Calculated properties

Within DD-RSH-CAM, GaIn3SeS3 in Pm, #6 is found to have a calculated largest energy gap near the Fermi level of 2.651 eV and a calculated energy separation between the highest filled and lowest empty states of 2.651 eV.
Within DD-RSH-CAM, a substitutional nitrogen impurity at the oxygen site (NO) (next to 1 Mn and 2 Ti) in MnTiO4 in P21/c, #14 (1 in 24) is found to have a calculated largest energy gap near the Fermi level of 2.464 eV, a calculated energy separation between the highest filled and lowest empty states of 2.464 eV, a net spin magnetization integrated over the cell of 1 μB and a largest local spin magnetic moment μ_spin of 2.914 μB.
Cd substituting for Si (site 3 of 4) in 8H-SiC in P63mc (3.12% Cd) was studied in HSE03, where its calculated largest energy gap near the Fermi level equals 0.926 eV and its calculated energy separation between the highest filled and lowest empty states equals 0.000 eV. In the lab, undoped SiC (8H, P63mc) shows a band gap of 2.86 eV (indirect, exciton gap).
The neutral oxygen vacancy (VO) (3-fold site) in NaC2O2 in P21/c, #14 (40-atom cell) was studied in DFT-HSE06, where its calculated largest energy gap near the Fermi level equals 3.731 eV and its calculated energy separation between the highest filled and lowest empty states equals 3.731 eV.
As substituting for Te in Ra2TeF2 in I4/mmm (1 in 5) was studied in HSEsol (remark: doubtful: the run may have ended in a false, metastable or unconverged electronic or spin state), where its calculated largest energy gap near the Fermi level equals 2.328 eV.
Within DFT-HSE06, a substitutional tin impurity at the arsenic site (SnAs) in Mg2BaAs2O8 in R-3, #148 (1 in 8) is found to have a calculated largest energy gap near the Fermi level of 3.603 eV, a calculated energy separation between the highest filled and lowest empty states of 1.774 eV, a net spin magnetization integrated over the cell of 1 μB and a largest local spin magnetic moment μ_spin of 0.701 μB.
Within DFT-HSE06, K2Ag2GeSe4 in Fddd is found to have a calculated largest energy gap near the Fermi level of 2.084 eV and a calculated energy separation between the highest filled and lowest empty states of 2.084 eV. In experiments on K2Ag2GeSe4 (orthorhombic), the band gap is 2.0 eV.
Within HSE03, GeAs2Te4 in R-3m, #166 is found to have a calculated largest energy gap near the Fermi level of 0.385 eV and a calculated energy separation between the highest filled and lowest empty states of 0.385 eV.
Within vdW-DF3-opt2, the neutral nitrogen vacancy (VN) (site 1 of 4) in ZrHf5N4O6 in Cm, #8 (32-atom cell) is found to have a calculated largest energy gap near the Fermi level of 1.419 eV and a calculated energy separation between the highest filled and lowest empty states of 0.000 eV.
NiMgP2O7 in C2, #5 was studied in r2SCAN-L, where its calculated largest energy gap near the Fermi level equals 2.264 eV and its calculated energy separation between the highest filled and lowest empty states equals 2.264 eV.
A substitutional hydrogen impurity at the oxygen site (H_O) (1-fold site) in α-V2O5 in Pmmn, #59 (5% H) was studied in r2SCAN+D3(BJ)-ATM, where its calculated largest energy gap near the Fermi level equals 1.688 eV and its calculated energy separation between the highest filled and lowest empty states equals 0.000 eV. Measurements on undoped V2O5 (Pmmn) find a band gap of 2.1 eV.
S substituting for Sb in zinc-blende GaSb in F-43m (1 in 16) was studied in LAK, where its calculated largest energy gap near the Fermi level equals 0.440 eV and its calculated energy separation between the highest filled and lowest empty states equals 0.000 eV. Experiment gives undoped GaSb (F-43m) a band gap of 0.8 eV (80 K, optical absorption edge).
Within GW (G₀W₀@r2SCAN), a substitutional cadmium impurity at the indium site (CdIn) in H2InAsO5 in P-1, #2 (1 in 4) (remark: doubtful) is found to have a calculated largest energy gap near the Fermi level of 2.831 eV.
Within DFT-HSE06, a substitutional gallium impurity at the titanium site (GaTi) in TiAg2K2S4 in C222, #21 (1 in 4) is found to have a calculated largest energy gap near the Fermi level of 2.586 eV and a calculated energy separation between the highest filled and lowest empty states of 0.000 eV.
Within B3LYP, LiSr2Fe2N3 in C2/c is found to have a calculated largest energy gap near the Fermi level of 2.034 eV, a calculated energy separation between the highest filled and lowest empty states of 2.034 eV and a largest local spin magnetic moment μ_spin of 2.864 μB.
A substitutional selenium impurity at the tellurium site (SeTe) in Ag2SrTe2 in I4/mmm, #139 (1 in 18) was studied in GW (G₀W₀@r2SCAN), where its calculated largest energy gap near the Fermi level equals 1.041 eV and its calculated energy separation between the highest filled and lowest empty states equals 1.041 eV.
ZnCd7S8 in Amm2, #38 was studied in DFT-PBEsol, where its calculated largest energy gap near the Fermi level equals 1.078 eV and its calculated energy separation between the highest filled and lowest empty states equals 1.078 eV.
WMnSr2O6 in P21/c, #14 was studied in HSE12 (remark: not the ground state), where its calculated largest energy gap near the Fermi level equals 2.898 eV, its calculated energy separation between the highest filled and lowest empty states equals 2.898 eV and its largest local spin magnetic moment μ_spin equals 4.410 μB. Experimentally, it has an ordered moment of 4.54 μB (for Mn, 2.4 K, neutron powder diffraction).
Within vdW-DF-cx, a substitutional aluminum impurity at the boron site (AlB) in Ag2B2MnO6 in R-3, #148 (1 in 8) is found to have a calculated largest energy gap near the Fermi level of 0.960 eV and a calculated energy separation between the highest filled and lowest empty states of 0.960 eV.
A substitutional germanium impurity at the selenium site (GeSe) in wurtzite ZnSe in P63mc, #186 (1 in 18) was studied in DFT-HSE06, where its calculated largest energy gap near the Fermi level equals 0.726 eV, its calculated energy separation between the highest filled and lowest empty states equals 0.726 eV, its net spin magnetization integrated over the cell equals 2 μB and its largest local spin magnetic moment μ_spin equals 0.480 μB. In the lab, undoped ZnSe (wurtzite, P63mc) shows a band gap of 2.8 eV (300 K, direct).
8H-ZnS in P63mc was studied in r2SCAN+D3(BJ), where its calculated largest energy gap near the Fermi level equals 2.793 eV and its calculated energy separation between the highest filled and lowest empty states equals 2.793 eV. In the lab, it shows a band gap of 3.83 eV (8H).
Within DFT-HSE06, rubidium substituting for potassium in KYRuH6 in F-43m (1 out of 8) is found to have a calculated largest energy gap near the Fermi level of 3.581 eV and a calculated energy separation between the highest filled and lowest empty states of 3.581 eV.
CdI2-type NiO2 was studied in HISS, where its calculated largest energy gap near the Fermi level equals 3.093 eV and its calculated energy separation between the highest filled and lowest empty states equals 3.093 eV.
Lu substituting for Mo in scheelite-type CaMoO4 in I41/a (1 in 8) was studied in DD-RSH-CAM (remark: doubtful), where its calculated largest energy gap near the Fermi level equals 2.604 eV. In the lab, undoped CaMoO4 (I41/a) shows a band gap of 3.87 eV (powder, optical band gap).